{"compound": "Ag4 Cd1 Si2 Te7", "space_group": "C2, No. 5", "system": "temperature: 300", "method": "r2SCAN meta-GGA", "max. principal κ_L (300 K, BTE, r2SCAN) [W/(m K)]": 0.67, "lattice contribution to the thermal conductivity at 300 K (directional average, single isotope per element, r2SCAN + BTE) [W/(m K)]": 0.64, "four-phonon (4ph) share of scattering among the phonons responsible for heat transport at 300 K from the Peierls–Boltzmann equation in r2SCAN [%]": 25.5, "Λ at κ_cum/κ_L = 0.5 (r2SCAN phonon BTE, 300 K) [nm]": 59.0, "κ_ph,a (300 K, r2SCAN BTE) [W/(m K)]": 0.62, "b-axis κ_l at T = 300 K obtained by solving the BTE with the r²SCAN functional [W/(m K)]": 0.67}
{"compound": "As1 Ga1 S2 Zn2", "space_group": "Cmc2₁, No. 36", "system": "carriers: electrons", "method": "PBEsol, with HSE06's band energies", "μ_n from full matrix elements, maximum over axes [cm²/(V s)]": 970, "weighted electron mobility μ(m*_DOS/m_e)^(3/2) [cm²/(V s)]": 55, "electron transport lifetime τ_tr [fs]": 83, "thermopower magnitude at an electron density of 10¹⁸ cm⁻³ from the same model [μV/K]": 210, "percentage of n-type resistivity due to acoustic-phonon scattering, rounded to the nearest 5% [%]": 0.00, "electron density-of-states effective mass (HSE06) [m_0]": 0.16}
{"compound": "HgTa2O6", "space_group": "Pbcn", "method": "r2SCAN meta-GGA", "average volume per atom [Å^3/atom]": 13.0}
{"compound": "Br2 Zr1", "space_group": "P6₃/mmc, No. 194", "system": "temperature: 300", "method": "Boltzmann equation in r²SCAN+D4", "mean κ_lat at T = 300 K obtained by solving the phonon Boltzmann equation with r2SCAN force constants [W/(m K)]": 14.50, "smallest eigenvalue of the κ_L tensor at 300 K (r2SCAN-BTE) [W/(m K)]": 0.95, "κ_L anisotropy (max/min) at 300 K from the r²SCAN phonon BTE": 22.46, "average phonon broadening relative to mode frequency at 300 K from the BTE with the r2SCAN functional [%]": 0.55, "wave-like tunneling fraction of the lattice thermal conductivity at 300 K from the Boltzmann transport equation with r2SCAN [%]": 0.16}
{"compound": "C7 Ti3 W4 (011̄8) surface", "space_group": "R3̄m, No. 166", "method": "r2SCAN meta-GGA", "vacuum work function [eV]": 4.07}
{"compound": "β-TiCl₃", "space_group": "P6₃/mcm, No. 193", "method": "r²SCAN+U+rVV10", "density [g/cm3]": 2.62, "energy relative to the most stable decomposition products [meV atom⁻¹]": 33, "measured": "TiCl3 (α, R-3): density = 2.66 g/cm³ (293 K, pycnometry)"}
{"compound": "AuSbTe4", "space_group": "P-3m1", "system": "wavelength: 633, thickness: 10", "method": "r²SCAN+D4", "yellowness (b*)": 4, "CIELAB chroma C*_ab": 5, "flat-surface absorptance averaged over the solar spectrum [%]": 23, "luminous transmittance in daylight (10 nm film) [%]": 25, "energy width of the hyperbolic regime [eV]": 0.00, "633 nm reflectivity contrast between light polarizations [points]": 9}
{"compound": "Ge3 La1 S3 Sb3 Se9", "space_group": "R3c, No. 161", "method": "HSE06 hybrid DFT", "calculated minimum direct band gap [eV]": 1.90}
{"compound": "B1 Nb2", "space_group": "I4/m, No. 87", "method": "r2SCAN meta-GGA", "density [g/cm3]": 7.94, "energy relative to the most stable decomposition products [meV atom⁻¹]": 68, "energy of cohesion [eV per atom]": 6.88, "Fermi-level density of states [per eV per atom]": 0.57}
{"compound": "Co1 Na2 Ni5 O12", "space_group": "P2/m, No. 10", "method": "r²SCAN+U", "remark": "the magnetic order is undecided", "maximum local moment m_max [μB]": 0.92, "saturation magnetization [T]": 0.05, "ferromagnetic stabilization energy relative to the lowest competing magnetic order [meV per magnetic atom]": 0.0}
{"compound": "C3 Mo1 Zr2", "space_group": "Immm, No. 71", "method": "r2SCAN meta-GGA", "shear modulus [GPa]": 185, "modulus of elasticity in tension [GPa]": 451}
{"compound": "Ti2Ta2O9", "space_group": "P2/m", "system": "(10-1) surface", "method": "r2SCAN meta-GGA", "γ_surf [J/m^2]": 0.84}
{"compound": "Pt2 Te1", "space_group": "P6₃/mmc, No. 194", "method": "r2SCAN meta-GGA", "magnetic moment [μB per atom]": 0.00}
{"compound": "Cu4 Zr5", "space_group": "I4/mmm, No. 139", "method": "r2SCAN meta-GGA", "calculated energy band gap [eV]": 0.00}
{"compound": "rock salt MnN (211) surface", "method": "r2SCAN meta-GGA", "γ_surf [J/m^2]": 1.96}
{"compound": "Sr8Ti8N15", "space_group": "P-4m2", "method": "r2SCAN meta-GGA", "shear modulus [GPa]": 56, "modulus of elasticity in tension [GPa]": 145}
{"compound": "LiNbO3", "space_group": "Pna21", "method": "HSE06 hybrid DFT", "average volume per atom [Å^3/atom]": 10.8, "measured": "LiNbO3 (R3c): volume = 10.55 Å³/atom (diffraction)"}
{"compound": "Ir1 Os1 W2", "space_group": "Pmm2, No. 25", "method": "r2SCAN meta-GGA", "ΔE_f [eV per atom]": -0.09}
{"compound": "Al2 Bi1 In3 Sb4", "space_group": "R3m, No. 160", "method": "r²SCAN+rVV10", "magnetic moment [μB per atom]": 0.00}
{"compound": "As2 Cd1 Cl2 Ge2", "space_group": "P3̄m1, No. 164", "method": "r²SCANh", "ΔE_f [eV per atom]": -0.61}
{"compound": "N6 Ta4 Ti1 (112̄3) surface", "space_group": "P6₃22, No. 182", "method": "DFT (PBEsol)", "γ_surf [J/m^2]": 2.61}
{"compound": "C4 Ti1", "space_group": "R3̄m, No. 166", "method": "r2SCAN meta-GGA", "shear modulus [GPa]": 261, "modulus of elasticity in tension [GPa]": 613}
{"compound": "Be1 Li1 P1", "space_group": "Pnma, No. 62", "system": "start: r²SCAN, carriers: electrons", "method": "G0W0 from r²SCAN, with spin-orbit coupling where it matters, averaged at 300 K, over all directions", "average electron effective mass m_e* from G0W0 [m_0]": 0.54}
{"compound": "Rh1 Sb3 Ti5", "space_group": "P6₃/mcm, No. 193", "method": "DFT (PBEsol)", "magnetic moment [μB per atom]": 0.00}
{"compound": "PbLaBi3Nb2O11Te", "space_group": "P21", "method": "HSE06 hybrid DFT", "calculated minimum direct band gap [eV]": 1.66}
{"compound": "rock salt NaF", "method": "r²SCAN, harmonic", "min. optical phonon freq. at Γ (DFT-r2SCAN, neg. if imag.) [cm⁻¹]": 262, "r2SCAN wavenumber of the highest optical mode at Γ excluding the non-analytical term [cm⁻¹]": 262, "lowest phonon frequency at cell-doubling wave vectors from r2SCAN (negative values denote imaginary modes) [cm⁻¹]": 145, "largest imaginary phonon frequency (r2SCAN, given as negative, 0 if none) [cm⁻¹]": 0, "highest lattice vibrational frequency from the r2SCAN meta-GGA [cm⁻¹]": 420, "mode-averaged phonon frequency ω_avg from the r2SCAN meta-GGA [cm⁻¹]": 232, "measured": "highest zone-centre phonon = 250.5 cm⁻¹"}
{"compound": "Ga2 Te5", "space_group": "I4/m, No. 87", "system": "temperature: 600, bands: hse06, carriers: electrons, doping: 19", "method": "strained cells' levels (r²SCAN, without spin-orbit coupling)", "deformation potential Ξ of the conduction band [eV]": 1.1}
{"compound": "In1 N1 Ni3", "space_group": "Pm3̄m, No. 221", "method": "r2SCAN meta-GGA", "density [g/cm3]": 8.96, "energy relative to the most stable decomposition products [meV atom⁻¹]": -37, "energy of cohesion [eV per atom]": 4.37, "Fermi-level density of states [per eV per atom]": 0.30}
{"compound": "BaAl4GeTe8", "space_group": "C2", "method": "HSE06 hybrid DFT", "calculated energy band gap [eV]": 2.14}
{"compound": "Lu1 S6 Sr2 Ta1", "space_group": "P2₁/c, No. 14", "method": "a learned potential, on a structure that the potential relaxed and DFT didn't", "volume of the MLFF-optimized structure without DFT optimization [Å^3/atom]": 23.00, "E_f (MLIP energy and geometry, not DFT-relaxed) [eV per atom]": -1.944, "energy relative to competing phases from a machine-learning potential, on a geometry optimized with the potential but not with DFT [meV atom⁻¹]": 42}
{"compound": "Nb3TcSi8", "space_group": "P4/mmm", "method": "r2SCAN meta-GGA", "average volume per atom [Å^3/atom]": 14.1}
{"compound": "cubic SrF₂", "space_group": "Fm3̄m, No. 225", "method": "r²SCAN0", "calculated energy band gap [eV]": 10.22}